Cu4NiO5 (C2) by DFT-r2SCAN => volume per atom 9.9 Å^3/atom
Nb7B4C4 (Immm) by DFT-r2SCAN => volume per atom 10.9 Å^3/atom [observed: volume 10.91 Å³/atom (diffraction)]
NaNi3O6 (C2/m) by r2SCAN+U => volume per atom 11.6 Å^3/atom
Rh₄FeSc₂SiB₂ (P4/mbm, #127) by DFT-r2SCAN => volume per atom 12.3 Å^3/atom
Zn2GeS4 (I-4) by DFT-PBE => volume per atom 21.3 Å^3/atom
PtMgLiAs (F-43m, #216) by DFT-r2SCAN => volume per atom 15.2 Å^3/atom
GdO₂H₂Br (P2₁/m, #11) by r2SCAN+rVV10 => volume per atom 12.7 Å^3/atom
TlSe-type GaInSe₂ by r2SCAN+rVV10 => volume per atom 25.3 Å^3/atom